{"compound": "CdZn₃O₄", "space_group": "P3m1, trigonal", "system": "keeping the MgZn₃O₄ lattice", "method": "DFT (PBEsol)", "remark": "without LO-TO splitting", "highest zone-center phonon frequency [cm-1]": 619}
{"compound": "CuAlAsBr", "space_group": "I2₁2₁2₁, orthorhombic", "method": "DFT (PBE)", "lowest optical phonon at the zone centre (negative if imaginary) [cm⁻¹]": 15.10}
{"compound": "P-AuBr", "system": "uniaxial strain ε = -2.25% along [100]", "method": "PET-MAD-S 1.6+D3(BJ) (machine-learned potential)", "volume [Å³/atom]": 27, "observed": "unstrained AuBr (P42/ncm): volume = 28.02 Å³/atom (diffraction)"}
{"compound": "CrBiO₄", "space_group": "Cmcm, orthorhombic", "method": "DFT (PBE)", "density [g/cm³]": 6.809, "mean distance to the nearest neighbour [Å]": 1.916, "lattice constant a [Å]": 5.279, "lattice constant b [Å]": 10.26, "lattice constant c [Å]": 5.853, "mean distance from the Bi site to its 4 nearest neighbours [Å]": 2.271}
{"compound": "HfTi4N5", "space_group": "R-3m", "method": "r2SCAN meta-GGA", "formation energy [eV/atom]": -1.9}
{"compound": "ZnSiN2", "space_group": "R3m", "method": "DFT (PBE)", "calculated smallest direct gap [eV]": 0.583}
{"compound": "SrAg₄PSb", "space_group": "R3m, rhombohedral", "system": "(0001) plane strained biaxially by -3%, remaining dimensions unchanged", "method": "DFT (PBE)", "density of states within about 0.2 eV of the Fermi level [states/eV per atom]": 0.180}
{"compound": "double perovskite Cs₂AgInF₆", "method": "SevenNet-0+D3(BJ) (machine-learned potential)", "volume [Å³/atom]": 19}
{"compound": "CuAu-type NiPt", "system": "magnetic moments reversed on every other (001) plane", "method": "DFT-LDA", "net magnetic moment [μB/atom]": 0.0, "observed": "Ni0.5Pt0.5 (alloy, Fm-3m): saturation moment per atom = 0.22 μB (average moment per atom)"}
{"compound": "CaSnO₂S", "space_group": "P4/mmm, tetragonal", "system": "under an applied pressure of 3 GPa", "method": "DFT (PBEsol)", "lattice constant a [Å]": 3.989, "lattice constant c [Å]": 5.008, "density [g/cm³]": 4.643, "mean distance to the nearest neighbour [Å]": 2.262, "mean distance from the Ca site to its 12 nearest neighbours [Å]": 3.074}
{"compound": "spinel CoNi2S4", "space_group": "Fd-3m", "system": "+2.4% biaxial strain in the (001) plane", "method": "DFT (PBEsol)", "density of states within about 0.4 eV of the Fermi level [states/eV per atom]": 0.555, "energy relative to the unstrained cell [meV/atom]": 12.52, "mean in-plane stress, positive in tension [GPa]": 5.473}
{"compound": "Cs₃B₂V₃O₁₂", "space_group": "P6̄2m, hexagonal", "method": "PBE+U", "lattice constant a [Å]": 8.781, "lattice constant c [Å]": 3.856}